Simulation summary

In experiments on NiGa (Pm-3m), the volume is 12.02 Å³/atom (diffraction). B2 NiGa was studied in PBEsol, where its volume equals 12 Å³ per atom. Within PBEsol, FeB-type TiSi is found to have a volume of 15 Å³ per atom. Within EAM (force field), Co3PtNi3 [R3m] (-1% uniaxial strain along [0001]) is found to have a volume of 11 Å³ per atom. Within r2SCAN, Sn₂SiC [Cm, no. 8] is found to have a volume of 21 Å³ per atom. Mg₂AsCl [R3m, no. 160] ((0001) plane strained biaxially by +1.5%) was studied in PBE+D3, where its volume equals 26 Å³ per atom. Within r2SCAN, KCaWNbO₆ [F4̄3m, no. 216] is found to have a volume of 12 Å³ per atom. ordered Ge₀.₈Si₀.₂ [Imma, no. 74] ((010) plane strained biaxially by -2%) was studied in SevenNet-l3i5 (machine-learned potential), where its volume equals 22 Å³ per atom. In experiments on Nb3Sn (Pm-3n) at ambient pressure, the volume is 18.64 Å³/atom (diffraction). Within PBEsol, A15 Nb3Sn [Pm-3n] (at 9 GPa) is found to have a volume of 17 Å³ per atom.